cubic FeBaO3, (111) biaxial strain, ε_∥ = +2.4%, ε_⊥ = 0 / r2SCAN+SOC / net magnetic moment: 0.8 μB/atom; vs measured: unstrained FeBaO3 (cubic perovskite, Pm-3m): saturation moment per atom 0.7 μB (powder, in a saturating field, magnetisation)
monoclinic intermetallic Mg2ScPd2 in C2/m / BEEF-vdW / formation energy: -0.6 eV/atom
orthorhombic K3SbS2Se2 in Fmm2 / GGA-PBEsol / formation energy: -0.9 eV/atom
rhombohedral potassium barium molybdenum oxide K2BaMo2O8 in R-3m, uniaxial strain ε = -2% along [1-100] / MACE-MPA-0+D3(BJ) (machine-learned potential) / energy relative to the unstrained cell: 0.670 meV/atom / uniaxial stress, positive in tension: -0.589 GPa
tetragonal Zn5SSe4 in I-4 / vdW-DF-cx / mean electron effective mass: 0.11 m_e
wurtzite aluminum antimonide, (0001) biaxial strain, ε_∥ = +1.5%, ε_⊥ = 0 / DFT-LDA / calculated smallest direct gap: 0.729 eV; vs measured: unstrained AlSb (zincblende, F-43m): smallest direct gap 2.22 eV
hexagonal intermetallic Ni2Co3Pd in P-6m2, biaxial ε_∥ = -1.5%, (11-20) plane / EAM (force field) / energy relative to the unstrained cell: 4.010 meV/atom / mean in-plane stress, positive in tension: -3.530 GPa
tetragonal iron tin germanide Fe6SnGe in P4/mmm / HSE / net magnetic moment: 2.2 μB/atom